DFT results

At the PBEsol level, Y$_2$Rh [R$\bar{3}$m] (constrained to the La$_2$Rh lattice) (remark: without LO-TO splitting) shows a highest-frequency Γ mode without LO–TO splitting of 162 1/cm.
At the PET-OMAD-S (machine-learned potential) level, MoP [P-6m2] (+1.2% shear strain between [11-20] and [0001]) (remark: without LO-TO splitting) shows a highest-frequency Γ mode without LO–TO splitting of 410 1/cm. In the lab, unstrained MoP (P-6m2) shows a highest zone-centre phonon of 409 cm⁻¹ (single crystal, Raman at room temperature).
At the SevenNet-0 (machine-learned potential) level, Ir$_3$Ga$_2$Al [P4/mmm] (+1.5% isotropic strain within the (001) plane) (remark: without LO-TO splitting) shows a highest-frequency Γ mode without LO–TO splitting of 318 1/cm.
According to PET-OMat-S (machine-learned potential), cesium hexachloroantimonate (CsSbCl$_6$) [R$\bar{3}$] (remark: without LO-TO splitting) has a highest-frequency Γ mode without LO–TO splitting of 308 1/cm.
According to r2SCAN, LaAl4AgS8 [R3m] (remark: without LO-TO splitting) has a highest-frequency Γ mode without LO–TO splitting of 461 1/cm.
At the HSE06 level, beta-tin (+0.5% uniaxial strain parallel to [001]) (remark: without LO-TO splitting) shows a highest-frequency Γ mode without LO–TO splitting of 128 1/cm. In experiments on Sn (β-Sn, I41/amd), the highest zone-centre phonon is 126.6 cm⁻¹ (Γ5 mode, zero-pressure value of fit to pressure data, Raman spectroscopy).
According to HSE06, BaGa2NiRh [#119] (remark: without LO-TO splitting) has a highest-frequency Γ mode without LO–TO splitting of 263 1/cm.
According to PBEsol, SrPdH$_2$ [R$\bar{3}$m] (constrained to the BaPdH$_2$ lattice) (remark: without LO-TO splitting) has a highest-frequency Γ mode without LO–TO splitting of 1794 1/cm.